DFT-PBEsol gives Au3Zn [R-3m, #166] a volume per atom of 16.5 Å³ per atom. In the lab, Au3Zn (Cmce) shows a volume of 16.26 Å³/atom (diffraction). LAK predicts that YNiC2 [Amm2, #38] ((001) biaxial strain, ε = -2%) has a volume per atom of 12.2 Å³ per atom. DFT-PBEsol predicts that Ti2Nb3N5 [R-3m] (at 20 GPa) has a volume per atom of 9.5 Å³ per atom. DFT-PBE predicts that ordered Al0.75In0.25N [P-43m, #215] has a volume per atom of 11.8 Å³ per atom. MACE-MPA-0 (machine-learned potential) predicts that CrAlF5 [Immm, #71] has a volume per atom of 12.4 Å³ per atom. DFT (LDA) gives Mg2Ag3In3 [P-6m2] a volume per atom of 19.0 Å³ per atom. DFT-PBE predicts that Sr2HfTiO6 [Amm2] has a volume per atom of 13.4 Å³ per atom. DFT-PBE gives AgCu4CoSn2 [R3m] a volume per atom of 15.2 Å³ per atom. MACE-MPA-0+D3(BJ) (machine-learned potential) gives ordered In0.5Ga0.5AlO3 [R3, #146] a volume per atom of 9.9 Å³ per atom. DFT-r2SCAN gives PtP2 [C2/c] a volume per atom of 16.9 Å³ per atom. Experiment gives PtP2 (Pa-3) a volume of 15.40 Å³/atom (diffraction). WC predicts that Ti2CSn MAX phase has a volume per atom of 14.7 Å³ per atom. WC gives Li2CuBi [Fm-3m, #225] (at 4 GPa) a volume per atom of 15.5 Å³ per atom. PET-OMat-S (machine-learned potential) gives Ga3Al2InSb6 [Cm, #8] ([100] axis strained uniaxially by +1.6%) a volume per atom of 25.1 Å³ per atom. PET-OMat-S (machine-learned potential) gives VF2Cl [P4/mmm, #123] ((110) biaxial strain, ε = +0.5%) a volume per atom of 18.8 Å³ per atom. DFT-PBE predicts that Sm4Fe3Sn8 [Pmm2, #25] has a volume per atom of 24.2 Å³ per atom. PET-OMat-S (machine-learned potential) predicts that Hf3Zr3SiC2N3 [Cm, #8] ((001) biaxial strain, ε = +1.6%) has a volume per atom of 13.7 Å³ per atom. DFT-PBE predicts that Mg4MnO5 [R-3m, #166] ([0001] axis strained uniaxially by -0.8%) has a volume per atom of 9.9 Å³ per atom. PET-MAD-S 1.6 (machine-learned potential) predicts that ScAlO3 (scandium aluminate) [R3m, #160] ([11-20] axis strained uniaxially by +2%) has a volume per atom of 10.4 Å³ per atom. Measurements on unstrained ScAlO3 (Pnma) find a volume of 9.30 Å³/atom (diffraction). optB88-vdW predicts that CsCl-type iron rhodium has a volume per atom of 13.5 Å³ per atom. Experimentally, FeRh (Pm-3m) has a volume of 13.41 Å³/atom (diffraction). GFN1-xTB (tight binding) predicts that B4N3P [Cm, #8] has a volume per atom of 7.4 Å³ per atom. DFT-PBEsol gives WTiNb2O8 [Pm] (+1% uniaxial strain along [001]) a volume per atom of 11.2 Å³ per atom. DFT-PBEsol gives NiPt [Pm-3m, #221] a volume per atom of 12.7 Å³ per atom. PET-OMAD-S (machine-learned potential) predicts that A15 Mo3Al ((001) biaxial strain, ε = -1.2%) has a volume per atom of 14.6 Å³ per atom. DFT-PBE gives ordered Hf0.5Ti0.5V2H4 [I-4, #82] (at 4 GPa) a volume per atom of 7.7 Å³ per atom. PET-OMat-S (machine-learned potential) predicts that Cs2RuCl6 (cesium hexachlororuthenate(IV)) [Fm-3m, #225] has a volume per atom of 32.6 Å³ per atom. MACE-MPA-0 (machine-learned potential) predicts that SrPbRu2O6 [Pmma, #51] (ordered Pmma structure with 33% unlike-atom pairs) has a volume per atom of 12.7 Å³ per atom. DFT (LDA) gives ZrSe2 (zirconium diselenide) [P-3m1, #164] a volume per atom of 24.0 Å³ per atom. DFT-PBEsol gives KTiPCl [R3m] a volume per atom of 21.7 Å³ per atom. DFT-PBEsol predicts that RhCo [R-3m, #166] (at 12 GPa) has a volume per atom of 11.7 Å³ per atom. DFT-r2SCAN gives HfZr2Nb2N5 [R3m, #160] (at 8 GPa) a volume per atom of 11.1 Å³ per atom. rev-vdW-DF2 gives Cd3Sn5O8 [Fmm2] a volume per atom of 17.7 Å³ per atom. SevenNet-0 (machine-learned potential) gives Pb2TiSnO6 [P4/mmm, #123] a volume per atom of 13.3 Å³ per atom.